{"formula": "ZrWN2", "sg": "P-6m2", "xc": "DFT-PBE", "remark": "doubtful", "mean Fermi speed [10⁵ m/s]": 6.338}
{"formula": "Ni", "sg": "Fm-3m", "xc": "DFT-PBEsol", "magnetization M [μ_B/atom]": 0.61, "observed": "saturation moment per atom 0.6 μB (bulk)"}
{"formula": "NaSb", "sg": "F-43m", "xc": "AM05", "remark": "doubtful: it includes the strain energy of another functional's geometry", "formation energy from the elements [eV atom⁻¹]": 0.70, "observed": "NaSb (P21/c): formation enthalpy -66.2 kJ/mol"}
{"formula": "VNiSi", "sg": "F-43m", "xc": "PET-OMat-S (machine-learned potential)", "remark": "without LO-TO splitting", "ω_max(Γ) [1/cm]": 335}
{"formula": "marcasite RuP2", "xc": "GW (G0W0@PBE)", "theoretical smallest valence-to-conduction band gap at the same k-point [eV]": 1.491}
{"formula": "Li3Ag", "sg": "Fm-3m", "case": "under biaxial strain of +2.4% in the (001) plane, other dimensions fixed", "xc": "DFT-PBEsol", "density of states N(E) averaged over approximately EF ± 0.2 eV [states/eV per atom]": 0.376, "mean Fermi speed [10⁵ m/s]": 7.551, "energy difference ΔE with respect to the unstrained lattice [meV/atom]": 2.406, "mean in-plane stress σ∥ (positive = tensile) [GPa]": 1.255}
{"formula": "Hf3Ti4N7", "sg": "R-3m", "case": "at 16 GPa", "xc": "DFT-PBE", "cell length a [Å]": 3.047, "lattice constant c [Å]": 52.07, "crystal density [g cm⁻³]": 9.817, "average nearest-neighbor distance [Å]": 2.145, "smallest first-neighbour distance of hafnium [Å]": 2.191, "longest Hf bond length in the first coordination shell [Å]": 2.208}
{"formula": "InSnTe2", "sg": "P4/mmm", "case": "+0.5% isotropic strain within the (001) plane", "xc": "DFT-PBEsol", "min. optical phonon freq. at Γ (imag. as negative) [1/cm]": 29.52}
{"formula": "Co2Pt3Al5", "sg": "Cmmm", "case": "cell parameters taken from Co2Ni3Al5", "xc": "DFT-PBEsol", "average nearest-neighbor distance [Å]": 2.387, "⟨d⟩ from the Pt site to its 8 NNs [Å]": 2.508}
{"formula": "Ti4HgPbC2", "sg": "P-6m2", "case": "+0.5% isotropic strain within the (11-20) plane", "xc": "DFT-PBEsol", "theoretical band gap Eg [eV]": 0.00}
{"formula": "KBaNiO3", "sg": "Cmce", "xc": "PBE+U", "formation energy from the elements [eV atom⁻¹]": -1.87}
{"formula": "HfTi3O8", "sg": "Cmmm", "case": "uniaxially strained by -1% along [100]", "xc": "DFT-PBE", "average volume per atom [A^3/atom]": 11.1}
{"formula": "Ge8S2Se5Te", "sg": "Pm", "xc": "rev-vdW-DF2", "cell length a [Å]": 8.797, "lattice parameter b [Å]": 3.884, "lattice constant c [Å]": 10.99, "crystal density [g cm⁻³]": 5.162, "average nearest-neighbor distance [Å]": 2.553, "conventional unit cell angle β [degrees]": 90.45}
{"formula": "Li2NbTaO6", "sg": "R-3", "case": "R-3-ordered, unlike-pair fraction 100%", "xc": "revPBE", "remark": "doubtful: it includes the strain energy of another functional's geometry", "total energy with respect to the R3-ordered phase [meV/atom]": 0.757}
{"formula": "Ti7Cu3Al4", "sg": "P4mm", "case": "under biaxial strain of -3% in the (001) plane, other dimensions fixed", "xc": "DFT-PBE", "magnetization M [μ_B/atom]": 0.00}
{"formula": "spinel ZnCr2S4", "xc": "DFT-PBEsol", "formation energy from the elements [eV atom⁻¹]": -0.78}
{"formula": "Zn2SSe", "sg": "R3m", "xc": "DFT-PBE", "average volume per atom [A^3/atom]": 21.7}
{"formula": "Hg3Se2Te", "sg": "P3m1", "xc": "PET-OMat-S (machine-learned potential)", "G_VRH [GPa]": 13.57, "VRH Young's modulus [GPa]": 36.31, "elastic stiffness constant C11 [GPa]": 60.52, "elastic stiffness constant C12 [GPa]": 27.38, "elastic stiffness constant C13 [GPa]": 23.93, "elastic stiffness constant C33 [GPa]": 64.92}
{"formula": "TiN", "case": "cell parameters taken from VN", "xc": "DFT-PBEsol", "density of states N(E) averaged over approximately EF ± 0.2 eV [states/eV per atom]": 0.359, "mean Fermi speed [10⁵ m/s]": 7.975, "G_VRH [GPa]": 255.5, "VRH Young's modulus [GPa]": 642.9, "elastic stiffness constant C11 [GPa]": 975.2, "elastic stiffness constant C12 [GPa]": 176.8, "observed": "unstrained TiN (Fm-3m): shear modulus 210 GPa (polycrystal, 298 K), Young's modulus 350 GPa; unstrained TiN (cubic, Fm-3m): C11 625 GPa, C12 171 GPa"}
{"formula": "PdNi7", "sg": "Pmmm", "xc": "DFT-PBE", "magnetization M [μ_B/atom]": 0.60}
{"formula": "GeSi3", "sg": "Pmn21", "case": "+1.5% biaxial strain in the (001) plane", "xc": "MACE-MPA-0 (machine-learned potential)", "min. optical phonon freq. at Γ (imag. as negative) [1/cm]": 104.2}
{"formula": "KSc2CuO4", "sg": "C2/m", "case": "pressurized to 2 GPa", "xc": "DFT-PBEsol", "theoretical smallest valence-to-conduction band gap at the same k-point [eV]": 2.848}
{"formula": "KAuS", "sg": "Cmcm", "case": "-2.4% uniaxial strain along [001]", "xc": "LDA (VWN)", "me* [m₀]": 0.41}
{"formula": "SrCuMnAs2", "sg": "I-4m2", "xc": "optB88-vdW", "remark": "doubtful: it includes the strain energy of another functional's geometry", "formation energy from the elements [eV atom⁻¹]": -0.57}
{"formula": "Ba2ScTaO6", "sg": "Fm-3m", "xc": "DFT (LDA)", "average volume per atom [A^3/atom]": 13.5}
{"formula": "B2 TiRu", "case": "pressurized to 4.5 GPa", "xc": "DFT-PBEsol", "average volume per atom [A^3/atom]": 13.9, "observed": "TiRu (Pm-3m) at ambient pressure: volume 14.47 Å³/atom (diffraction)"}
{"formula": "W4HfSi7", "sg": "Amm2", "case": "pressurized to 4 GPa", "xc": "DFT (r2SCAN)", "density of states N(E) averaged over approximately EF ± 0.4 eV [states/eV per atom]": 0.141}
{"formula": "PtSe2", "case": "ultrathin sheet", "xc": "DFT-PBEsol", "cell length a [Å]": 3.700, "average nearest-neighbor distance [Å]": 2.499, "separation of the outermost nuclei along the surface normal [Å]": 2.592}
{"formula": "Mg2CdZnO4", "sg": "P4mm", "case": "-0.8% uniaxial strain along [110]", "xc": "MACE-MPA-0 (machine-learned potential)", "average volume per atom [A^3/atom]": 11.1}
{"formula": "BaWO3", "sg": "Pm-3m", "xc": "DFT (LDA)", "density of states N(E) averaged over approximately EF ± 0.2 eV [states/eV per atom]": 0.343}
{"formula": "SnSi5Ge6", "sg": "P3m1", "xc": "PET-OMat-S (machine-learned potential)", "G_VRH [GPa]": 45.55, "VRH Young's modulus [GPa]": 111.0, "elastic stiffness constant C11 [GPa]": 131.9, "elastic stiffness constant C12 [GPa]": 34.64, "elastic stiffness constant C13 [GPa]": 28.51, "elastic stiffness constant C33 [GPa]": 144.7}
{"formula": "VWS2Se2", "case": "sheet", "xc": "DFT-PBEsol", "average nearest-neighbor distance [Å]": 2.391, "separation of the outermost nuclei along the surface normal [Å]": 3.144, "cell length a [Å]": 3.214, "lattice parameter b [Å]": 5.584, "⟨d⟩ from the V site to its 6 NNs [Å]": 2.408}